Simulation summary

crystal & space group & system & functional & remark & result & expt. \\
\hline
Mg$_{4}$S$_{7}$SeZn$_{4}$ & Pm & neutral missing Zn atom (VZn) (site 3 of 4), 32 atoms per supercell, pure elements as reference & PBEsol & - & formation enthalpy 4.27 eV & - \\
Sr4Pt2Au & R-3m & (0001) surface, 8.5 Å film & PBEsol & - & surface energy per unit area 0.45 J m-2 & - \\
barium molybdenum fluoride (BaMo$_{2}$F$_{8}$) & Immm & (010) facet, film thickness 8.3 Å & WC & not the ground state & magnetization M 0.55 μB per atom & - \\
RbK4CuSb2 & R-3m & (10-10) surface, 8.5 Å film & r²SCAN+D4 & - & calculated band-gap energy 0.00 eV & - \\
O$_{3}$Te & P6$_{3}$22 & - & LDA & - & calculated largest energy gap near the Fermi level 0.303 eV; calculated HOMO-LUMO energy gap ΔE$_{HL}$ 0.303 eV & O3Te (VF3-type rhombohedral (phase I, beta-O3Te), R-3c): band gap 3.25 eV (powder) \\
Ti-Ga compound Ti$_{3}$Ga$_{5}$ & Pmmm & Ta-for-Ti substitution (TaTi) (next to 8 Ga and 4 Ti), 1 in every 12 substituted & PBEsol & - & electronic density of states near the Fermi level (within about 0.4 eV) 0.485 states/eV per atom & - \\
Sc3PtC & Imma & - & BEEF-vdW & - & electronic density of states near the Fermi level (within about 0.4 eV) 0.876 states/eV per atom & - \\
AsGa$_{5}$InSb$_{5}$ & P3m1 & neutral missing Sb atom (VSb) (site 5 of 5), 36-atom simulation cell & SCAN & doubtful: the moment doesn't fit the electron count, so bands are partly filled on this k-mesh & total magnetization of the cell 0.532 μB; maximum local spin moment 0.051 μB & - \\
Sr-Fe-In compound SrFe$_{2}$In$_{3}$ & Cmcm & Cu-for-Fe substitution (CuFe), 1 in every 8 substituted & PBEsol & not the ground state & energy of substitution -0.52 eV & - \\
Ti-Zn compound TiZn$_{3}$ & - & (0001)-oriented slab, approximately 8 Å thick, with Cd on the outermost Zn sites & r²SCAN & doubtful & work function 4.13 eV & - \\
barium iridium oxide (Ba$_{2}$IrO$_{3}$) & Immm & - & r²SCAN & - & calculated band-gap energy 0.00 eV & - \\
Mg2SiO4 & P-3m1 & Cr substituting for Si, 1 in 6 & r²SCAN & doubtful & maximum local spin moment 1.608 μB & - \\